## CuSnBi (P63mc, #186), at 2 GPa
r2SCAN meta-GGA results
remark: without LO-TO splitting
highest zone-center phonon frequency: 178 cm⁻¹

## TiMoSi2C4 (P3m1, #156), at 8 GPa
vdW-DF2 results
density of states within about 0.2 eV of the Fermi level: 0.247 states/eV per atom

## Al2TaNbSe8 (Immm, #71)
PBEsol+DMFT results
largest lasting moment of a d shell in the paramagnet: 0.068 μB
largest instantaneous moment of a d shell: 1.678 μB
mass enhancement of the quasiparticles: 1.030

## Ti2S2SeTe (P3m1, #156)
rVV10 results
volume: 22.2 Å³ per atom

## SrTiSb (I4/mmm, #139), +1% biaxial strain in the (110) plane
r2SCAN meta-GGA results
volume: 28.1 Å³ per atom

## Sc2InYN4 (P2/m, #10)
DFT (PBEsol) results
hole mass (harmonic mean over directions): 0.400 m_e
shear modulus (Hill average): 125.5 GPa
Young's modulus (Hill average): 308.5 GPa
Poisson's ratio (Hill average): 0.229
longitudinal speed of sound in a polycrystal: 7.782 km/s

## cubic zinc(II) selenide, at 0.5 GPa
HSE06 hybrid DFT results
calculated band gap: 2.41 eV
observed: ZnSe (F-43m) at ambient pressure: band gap = 2.7 eV (bulk)

## MgCd3Te4 (P3m1), -1% uniaxial strain along [1-100]
HSE06 hybrid DFT results
lattice constant a: 4.594 Å
lattice constant c: 15.15 Å
density: 5.194 g/cm³
mean distance to the nearest neighbour: 2.820 Å
shortest distance from Cd to its first shell of neighbours: 2.829 Å
longest distance from Cd to its first shell of neighbours: 2.845 Å

## ordered Sn0.6Si0.4 (Imm2, #44), +1% uniaxial strain along [010], other dimensions held
DFT (PBEsol) results
remark: without LO-TO splitting
highest zone-center phonon frequency: 372 cm⁻¹

## NbB2 (niobium diboride) (Pmmn, #59)
r2SCAN meta-GGA results
formation energy: -0.26 eV per atom
observed: NbB2 (P6/mmm): formation enthalpy = -60 kcal/mol (298 K)

## Ca4N2HBr (R-3m, #166)
r2SCAN meta-GGA results
volume: 18.1 Å³ per atom

## HfRh2Cu (P4/mmm, #123)
DFT-LDA results
density of states within about 0.2 eV of the Fermi level: 0.836 states/eV per atom
mean Fermi velocity: 2.995 10⁵ m/s

## Sr2Lu2Cu2Se3S3 (Cm), -1.5% uniaxial strain along [010]
HSE03+SOC results
calculated smallest direct gap: 1.959 eV

## Sc2PbTiO6 (R3), +1.2% biaxial strain in the (0001) plane
r2SCAN meta-GGA results
lattice constant a: 5.502 Å
lattice constant c: 14.43 Å
density: 5.806 g/cm³
mean distance to the nearest neighbour: 2.049 Å
shortest distance from Ti to its first shell of neighbours: 1.948 Å
longest distance from Ti to its first shell of neighbours: 2.058 Å

## CaGaH5 (P21, #4), +2% biaxial strain in the (001) plane
DFT (PBEsol) results
volume: 10.3 Å³ per atom

## Co2FeAl (Fm-3m)
DFT-LDA results
density of states within about 0.2 eV of the Fermi level: 0.482 states/eV per atom
mean Fermi velocity: 3.908 10⁵ m/s
spin polarisation near the Fermi level: -6.86 %
largest spin moment on one atom: 2.543 μB
observed: CoFe0.5Al0.5 (Pm-3m): ordered moment = 2.68 μB (film, 10 nm, for Fe, 300 K, XMCD sum rules)